First-principles data

With r2SCAN meta-GGA, we obtain for the Zr-Al compound Zr$_{3}$Al in No. 59 an average volume per atom of 21.2 Å^3/atom. In experiments on Zr3Al (Pm-3m), the volume is 21.18 Å³/atom (diffraction).

Calculations on Y2BiAs in P63/mmc with r2SCAN+rVV10 yield an average volume per atom of 27.9 Å^3/atom.